| crystal | symmetry | case | theory | remark | result | lab value |
|---|---|---|---|---|---|---|
| defect chalcopyrite HgIn2Se4 | - | - | DFT-LDA | - | ΔEf -0.42 eV atom⁻¹ | - |
| half-Heusler TiCoSb | F-43m | - | HSEsol | - | volume per atom 16.0 A^3/atom | - |
| spinel ZnCr2S4 | Fd-3m | - | DFT (PBE) | in its own antiferromagnetic order | total magnetic moment per atom 0.00 Bohr magnetons per atom | saturation moment per atom = 0.8571 μB (single crystal, in a saturating field, 1.5 K, pulsed-field magnetisation) |
| CaMgSi | Pnma | - | RPBE | - | calculated bandgap 0.00 eV | band gap = 0.26 eV (photoemission) |
| rock-salt AgCl | Fm-3m, No. 225 | - | r2SCANh | - | shear modulus (isotropic average) 8.88 GPa; polycrystalline Young's modulus E 25.1 GPa; aggregate Poisson's ratio 0.416; C11 69.3 GPa; C12 39.7 GPa; C13 39.7 GPa | shear modulus = 8.03 GPa (isotropic average of measured elastic constants), Young's modulus = 20 GPa, Poisson's ratio = 0.413 (rock salt, 300 K, Hill average of single-crystal constants, ultrasonic pulse), C11 = 60.1 GPa (NaCl type, single crystal, 298 K), C12 = 36.2 GPa (NaCl type, single crystal, 298 K) |
| Ba6Al4(B6O13)(B6O14)(BO3)2 | P-1, No. 2 | - | B3LYP | - | a 7.099 Å; unit-cell parameter b 14.111 Å; c 14.872 Å; unit cell angle ∠(b, c) 87.01 °; unit cell parameter beta 88.87 °; interaxial angle gamma 84.01 ° | - |
| InBr | Cmcm, No. 63 | - | rVV10 | - | a 4.534 Å; unit-cell parameter b 12.456 Å; c 4.676 Å | a = 4.46, b = 12.39, c = 4.73 Å (diffraction, on the paper's own axes) |
| hcp Cd | P63/mmc | - | PBE, Reuss's bound, as under hydrostatic pressure | - | K0 38 GPa | bulk modulus = 47.7 GPa |
| ZnMn2O4 | I41/amd | - | r2SCAN0 | - | ΔEf -2.01 eV atom⁻¹ | formation enthalpy = -1337 kJ/mol, or -1.9796 eV/atom (hetaerolite, 298.15 K) |
| γ-CuI | F-43m | - | B3LYP | of the electrons alone, at long wavelengths | refraction index 2.19; birefringence 0.000 | refractive index = 2.346 (at 589 nm, 298 K) |
| InAs | - | - | vdW-DF2 | without LO-TO splitting | top zone-centre optical mode 181 cm-1 | highest zone-centre phonon = 218.7 cm⁻¹ (zinc blende, 300 K, micro-Raman backscattering) |
| cubanite (CuFe2S3) | Pnma, No. 62 | - | r2SCAN meta-GGA | - | calculated minimum direct energy gap 0.83 eV | - |
| SmScO3 | Pnma, No. 62 | - | optB86b-vdW | - | shear modulus (isotropic average) 86.3 GPa; polycrystalline Young's modulus E 222 GPa; aggregate Poisson's ratio 0.286; C11 302 GPa; C12 117 GPa; C13 130 GPa | - |
| D019 LaAl3 | - | - | DFT-LDA | - | volume per atom 21.2 A^3/atom | - |
| PtAs2 | Pa-3, No. 205 | - | PBEsol, at 300 K with vibrations, on the crystal relaxed again in that | - | volume per atom 18.0 A^3/atom | volume = 17.70 Å³/atom (diffraction) |
| skutterudite CoAs3 | - | r2SCAN-optimized structure | LAK | - | calculated minimum direct energy gap 0.45 eV | band gap = 0.25 eV (skutterudite, approximate) |
| karelianite (V2O3) | - | - | r2SCAN0 | - | θ_Debye 707 K | Debye temperature = 580 K |
| Ca3Ga3TaSi2O14 | P321 | - | BLYP | - | high-frequency relative permittivity 3.44 | - |
| orthorhombic IrSi | - | - | DFT-LDA | - | total magnetic moment per atom 0.00 Bohr magnetons per atom | - |
| K2Cd(CN)4 | Fd-3m, No. 227 | - | revPBE+D3 | - | shear modulus (isotropic average) 2.64 GPa; polycrystalline Young's modulus E 7.44 GPa; aggregate Poisson's ratio 0.407; C11 18.7 GPa; C12 10.7 GPa; C13 10.7 GPa | - |
| CsBi4Te6 | C2/m, No. 12 | - | B3LYP | it relaxed far from the starting structure | ΔEf -0.39 eV atom⁻¹ | - |
| claudetite (As2O3) | - | at the r2SCAN+rVV10 geometry | LC-ωPBE | - | calculated bandgap 10.26 eV | band gap = 4.0 eV (monoclinic) |
| YNiC2 | Amm2, No. 38 | - | HSE06 hybrid DFT | - | θ_Debye 617 K | YNiC2 (Cm): Debye temperature = 620 K (polycrystal, calorimetric, relaxation calorimetry) |
| Ba2TiGe2O8 | Cmm2, No. 35 | - | HSE06+D3 | of the electrons alone, at long wavelengths | refraction index 1.77; birefringence 0.0171 | - |
| rock-salt LiBr | Fm-3m | - | AM05 | - | a 5.473 Å | a = 5.49 Å (298 K) |
| UB4 | P4/mbm, No. 127 | - | r2SCAN meta-GGA | - | volume per atom 10.1 A^3/atom | volume = 9.97 Å³/atom (diffraction) |
| BeAl6O10 | P21/c | - | BLYP | - | a 9.063 Å; unit-cell parameter b 14.050 Å; c 9.704 Å; unit cell parameter beta 90.02 ° | - |
| perovskite YFeO3 | - | - | BLYP | - | ΔEf -2.55 eV atom⁻¹ | - |
| rhombohedral Cs4PbBr6 | - | - | revPBE+D3 | - | ω_max(Γ) with LO-TO splitting 124 cm-1 | - |
| A15 V3Ir | Pm-3n, No. 223 | - | revTPSS | - | longitudinal sound speed cl 6.41 km/s; transverse sound velocity vt 3.55 km/s; θ_Debye 495 K | Debye temperature = 445 K (A15) |
| Mg4Nb2O9 | P-3c1 | - | r2SCAN meta-GGA | - | ΔEf -3.00 eV atom⁻¹ | formation enthalpy = -4424 kJ/mol (powder, DSC heat of reaction of MgO with Nb2O5) |
| sulvanite-type Cu3NbSe4 | - | - | revPBE | - | ΔEf -0.51 eV atom⁻¹ | - |